At the r²SCAN level, MnB4 (Pnnm) shows a largest local moment of 0.73 μ_B, a net magnetization of 0.00 T, a magnitude of the spin polarization at the Fermi level of 0.00 % and a FM stabilisation energy against the most favourable competing order of -15 meV per magnetic atom.
At the r²SCAN level, NbTiMgTlNaTe5 (Pm) (remark: the magnetic order is undecided) shows a largest local moment of 1.01 μ_B, a net magnetization of 0.05 T, a magnitude of the spin polarization at the Fermi level of 69 % and a FM stabilisation energy against the most favourable competing order of 0.0 meV per magnetic atom.
According to r2SCAN+U+rVV10, FeRhO2(SO4) (P-1) has a largest local moment of 3.95 μ_B, a net magnetization of 0.00 T and a FM stabilisation energy against the most favourable competing order of -83 meV per magnetic atom.
According to r²SCAN, RuY2O5 (P4_2/m) has a largest local moment of 1.11 μ_B, a net magnetization of 0.00 T and a FM stabilisation energy against the most favourable competing order of -16 meV per magnetic atom.
At the r²SCAN level, Ti6CuGa (P-6m2) shows a largest local moment of 0.72 μ_B, a net magnetization of 0.00 T, a magnitude of the spin polarization at the Fermi level of 0.00 % and a FM stabilisation energy against the most favourable competing order of -8 meV per magnetic atom.
At the r2SCAN+U level, NiCu3O4 (P-1) shows a largest local moment of 1.63 μ_B and a net magnetization of 0.14 T.
At the r2SCAN+rVV10 level, MnSb2Se4 (R-3m) shows a largest local moment of 4.39 μ_B, a net magnetization of 0.00 T and a FM stabilisation energy against the most favourable competing order of -2.1 meV per magnetic atom.
At the r2SCAN+rVV10 level, Y2Sc2ZrP3 (Cmcm) shows a largest local moment of 0.25 μ_B, a net magnetization of 0.00 T, a magnitude of the spin polarization at the Fermi level of 0.00 % and a FM stabilisation energy against the most favourable competing order of -7 meV per magnetic atom.
At the r2SCAN+U level, Cs2Fe2HfO3(PO4)2 (R32) shows a largest local moment of 3.64 μ_B, a net magnetization of 0.00 T and a FM stabilisation energy against the most favourable competing order of -314 meV per magnetic atom.
According to r²SCAN, ZrMo2O6 (P-31m) (remark: the magnetic order is undecided) has a largest local moment of 0.84 μ_B, a net magnetization of 0.00 T and a magnitude of the spin polarization at the Fermi level of 0.00 %.
According to r²SCAN, Mn13Pd7Ga (I4mm) has a largest local moment of 4.10 μ_B, a net magnetization of 0.00 T, a magnitude of the spin polarization at the Fermi level of 0.00 % and a FM stabilisation energy against the most favourable competing order of -134 meV per magnetic atom.
According to r2SCAN+U, Ni3HgO4 (R-3m) has a largest local moment of 1.66 μ_B, a net magnetization of 0.00 T and a FM stabilisation energy against the most favourable competing order of -75 meV per magnetic atom.
According to r2SCAN+U, NiMn2Sb2O10 (P42/mnm) has a largest local moment of 2.55 μ_B, a net magnetization of 0.00 T and a FM stabilisation energy against the most favourable competing order of -7 meV per magnetic atom.
At the r2SCAN+U level, Li2MnC2O8 (P-1) shows a largest local moment of 2.66 μ_B.
According to r²SCAN, SnSrO (P-1) (remark: the magnetic order is undecided) has a largest local moment of 0.21 μ_B, a net magnetization of 0.00 T, a magnitude of the spin polarization at the Fermi level of 0.00 % and a FM stabilisation energy against the most favourable competing order of -1 meV per magnetic atom.
According to r2SCAN+rVV10, RuAlBiTe5 (P-3m1) (remark: the magnetic order is undecided) has a largest local moment of 0.06 μ_B, a net magnetization of 0.00 T, a magnitude of the spin polarization at the Fermi level of 4 % and a FM stabilisation energy against the most favourable competing order of 0.0 meV per magnetic atom.
At the r2SCAN+rVV10 level, Cr2SiOSe4 (R3m) shows a largest local moment of 2.98 μ_B, a net magnetization of 0.08 T and a FM stabilisation energy against the most favourable competing order of -3 meV per magnetic atom.
According to r2SCAN+U+rVV10, CuCoO5As (P-1) (remark: the magnetic order is undecided) has a largest local moment of 2.99 μ_B, a net magnetization of 0.00 T, a magnitude of the spin polarization at the Fermi level of 0.00 % and a FM stabilisation energy against the most favourable competing order of -53 meV per magnetic atom.
At the r2SCAN+U level, V4MgO10 (P-1) (remark: the magnetic order is undecided) shows a largest local moment of 0.74 μ_B, a net magnetization of 0.13 T and a FM stabilisation energy against the most favourable competing order of 0.0 meV per magnetic atom.
According to r2SCAN+rVV10, Co2B2O3Se3 (P3) (remark: the magnetic order is undecided) has a largest local moment of 1.79 μ_B, a net magnetization of 0.03 T, a magnitude of the spin polarization at the Fermi level of 9 % and a FM stabilisation energy against the most favourable competing order of -5 meV per magnetic atom.
According to r²SCAN, La3Nb2Ge2 (Pbcm) has a largest local moment of 0.71 μ_B, a net magnetization of 0.00 T, a magnitude of the spin polarization at the Fermi level of 0.00 % and a FM stabilisation energy against the most favourable competing order of -13 meV per magnetic atom.
According to r2SCAN+U, RbFeSiO4 (I-4) has a largest local moment of 3.80 μ_B, a net magnetization of 0.00 T and a FM stabilisation energy against the most favourable competing order of -13 meV per magnetic atom.
At the r2SCAN+U level, WBiO4 (P2_1) (remark: the magnetic order is undecided) shows a largest local moment of 0.55 μ_B, a net magnetization of 0.14 T and a FM stabilisation energy against the most favourable competing order of 0.0 meV per magnetic atom.
According to r2SCAN+U+rVV10, RuIrO5 (P21/c) has a largest local moment of 1.17 μ_B, a net magnetization of 0.00 T, a magnitude of the spin polarization at the Fermi level of 0.00 % and a FM stabilisation energy against the most favourable competing order of -167 meV per magnetic atom.
At the r2SCAN+U level, VRuO4 (I4_1md) shows a largest local moment of 0.97 μ_B, a net magnetization of 0.20 T, a magnitude of the spin polarization at the Fermi level of 46 % and a FM stabilisation energy against the most favourable competing order of -43.3 meV per magnetic atom.
At the r²SCAN level, Mn2V4C3 (P4/mmm) shows a largest local moment of 2.52 μ_B, a net magnetization of 0.44 T and a magnitude of the spin polarization at the Fermi level of 10 %.
At the r2SCAN+U level, TiYO3 (Cc) (remark: the magnetic order is undecided) shows a largest local moment of 0.66 μ_B, a net magnetization of 0.06 T and a FM stabilisation energy against the most favourable competing order of 0.0 meV per magnetic atom. Experimentally, TiYO3 (Pnma) has an ordered moment of 0.753 μB (for Ti, 2 K, neutron powder diffraction). Experimentally, TiYO3 (orthorhombic GdFeO3-type perovskite, Pnma) has a saturation moment per atom of 0.16 μB (single crystal, magnetometry).
At the r²SCAN level, CuPd3V4 (C222) (remark: the magnetic order is undecided) shows a largest local moment of 1.55 μ_B, a net magnetization of 0.70 T, a magnitude of the spin polarization at the Fermi level of 2 % and a FM stabilisation energy against the most favourable competing order of 9 meV per magnetic atom.
According to GGA-PBEsol, MnYC2 (Amm2) has a largest local moment of 1.36 μ_B, a net magnetization of 0.00 T, a magnitude of the spin polarization at the Fermi level of 0.00 % and a FM stabilisation energy against the most favourable competing order of -49 meV per magnetic atom.
According to r²SCAN, Ga3MnK (Pm-3m) has a largest local moment of 1.65 μ_B, a net magnetization of 0.10 T, a magnitude of the spin polarization at the Fermi level of 67 % and a FM stabilisation energy against the most favourable competing order of 18 meV per magnetic atom.
According to r2SCAN+rVV10, HfMn2Se4 (P2_1/m) has a largest local moment of 4.30 μ_B, a net magnetization of 0.00 T and a FM stabilisation energy against the most favourable competing order of -185 meV per magnetic atom.
At the r2SCAN+U level, NiCr3O6 (Pc) shows a largest local moment of 2.30 μ_B, a net magnetization of 0.00 T, a magnitude of the spin polarization at the Fermi level of 0.00 % and a FM stabilisation energy against the most favourable competing order of -8 meV per magnetic atom.